| crystal | symmetry | functional | result | measured |
|---|---|---|---|---|
| Mn2AlB | P63/mmc | r2SCAN | atomic volume 12.1 Å³/atom | - |
| Ga4Ge3O12 | C2/m | HSE06 | atomic volume 10.2 Å³/atom | - |
| tantalum pentoxide | No. 15 | HSE06 | calculated minimum direct band gap 4.76 eV | Ta2O5 (Amm2): band gap = 4.0 eV (powder, diffuse reflectance) |
| CaZr₂ON₂ | No. 129 | r2SCAN | shear modulus 127 GPa; modulus of elasticity 312 GPa | - |